When ordered GaP0.25As0.75 (space group No. 156) is calculated with DFT-PBE, the theoretical E_g is 0.42 eV. As measured, GaP0.25As0.75 (alloy, F-43m) has a band gap of 1.72 eV (film, photoluminescence). When K5AgS3 (space group No. 189) ((0001) in-plane biaxial strain of +1%) is calculated with HSE06@PBE, the theoretical E_g is 2.05 eV. When LaYAl2O6 (space group R32) (+3.6% shear strain between [1-100] and [0001]) is calculated with HSE06@PBE, the theoretical E_g is 5.89 eV. We ran B3LYP on ScGaO3 (space group P63/mmc) and found that its theoretical E_g is 5.01 eV. When Nb2O5 (space group No. 139) is calculated with DFT-r2SCAN, the theoretical E_g is 1.45 eV. Experimentally, Nb2O5 (phase not stated) has a band gap of 3.4 eV (approximate). When Cu2InAlO4 (space group No. 10) is calculated with GW (G₀W₀@PBE), the theoretical E_g is 2.08 eV. When alpha-Bi2SeO5 ((100) in-plane biaxial strain of -3%) is calculated with rev-vdW-DF2, the theoretical E_g is 2.78 eV. We ran HSE06@PBE on ordered PbS0.5Se0.5 (space group No. 166) (at 0.5 gigapascals) and found that its theoretical E_g is 0.55 eV. Experiment gives PbS0.5Se0.5 (alloy, Fm-3m) at ambient pressure a band gap of 0.33 eV (300 K).